First-principles data

1. C4H16Cl6N2Pt (Immm), at 8 GPa: HSE06+D3 calculated band gap 3.14 eV
2. NaTaI6 (C2/m, no. 12): HSE06+D3 calculated band gap 1.81 eV
3. Pd2BiTe (P-6m2, no. 187), uniaxial strain ∥ [1-100]: +1.2%: hybrid DFT (HSE06) calculated band gap 0.00 eV
4. SrCr2O5 (P2_1/m, no. 11): DFT (r2SCAN) calculated band gap 0.72 eV
5. C18H4F4N4O4 (P-1): MS1 calculated band gap 2.05 eV
6. ordered Ta0.5Nb0.5Au4Ag (P4/mmm, no. 123), uniaxial strain ∥ [001]: +0.75%: DFT (PBEsol) calculated band gap 0.00 eV
7. NiRhCu3 (Imm2, no. 44): r²SCAN+rVV10 calculated band gap 0.00 eV
8. Zr2PtNiSi4 (Cmc21), Cmc21 order with 100% unlike pairs: DFT (LDA) calculated band gap 0.00 eV
9. YAuOS (Cmme, no. 67), (001) in-plane biaxial strain of -1%: evGW@r²SCAN calculated band gap 0.89 eV
10. SrCuSeF (P4/nmm, no. 129), in the unit cell of SrCuSF: DFT (LDA) calculated band gap 1.59 eV [expt.: SrCuSeF (P4/nmm): band gap = 2.8 eV (film, UV-vis-NIR optical transmission)]
11. Ag3PO4 (P-43m, no. 215): hybrid DFT (HSE06) calculated band gap 1.42 eV
12. tetragonal HfO2, applied [001]–[110] shear of +3%: WC calculated band gap 4.69 eV [expt.: unstrained HfO2 (phase not stated): band gap = 5.6 eV]
13. HfSnS2Te2 (P-3m1, no. 164), (0001) in-plane biaxial strain of +2%: r²SCAN+rVV10 calculated band gap 0.00 eV
14. C8H8OSe2 (P-1, no. 2): DD-r²SCANH calculated band gap 3.60 eV
15. BePb2SnTe4 (P2/m, no. 10): hybrid DFT (HSE06) calculated band gap 0.00 eV
16. RhLi7 (Fm-3m): DFT (r2SCAN) calculated band gap 0.00 eV